DFT results

Cu3TaSe3S (R3m) by GGA-PBEsol => formation energy per atom -0.52 eV per atom
M'-TaYO4 by GGA-PBE (remark: doubtful: it includes the strain energy of another functional's geometry) => formation energy per atom -3.26 eV per atom [experiment: formation enthalpy = -2067 kJ/mol (M' monoclinic, powder, 298 K, oxide melt solution calorimetry with literature oxide enthalpies)]
orthorhombic ZnMg3CoO5 (Imm2, #44) by GGA-PBE => formation energy per atom -2.01 eV per atom
chalcopyrite-type ZnGeP2 by LDA (remark: doubtful: it includes the strain energy of another functional's geometry) => formation energy per atom -0.14 eV per atom [experiment: formation enthalpy = -96.7 kJ/mol, or -0.251 eV/atom]
monoclinic Ni2BaAs2 (C2/m, #12) by GGA-PBE => formation energy per atom -0.66 eV per atom
A15 AlNb3 (Pm-3n, #223) by PET-MAD-S 1.6 (machine-learned potential) => formation energy per atom -0.23 eV per atom [experiment: formation enthalpy = -77 kJ/mol (powder, 298 K, Knudsen effusion vapour pressure)]
chalcopyrite MgSiAs2 by r²SCAN => formation energy per atom -0.42 eV per atom
monoclinic ordered Sn0.25Si0.25Ge0.5 (Cm, #8) by GGA-PBE => formation energy per atom 0.06 eV per atom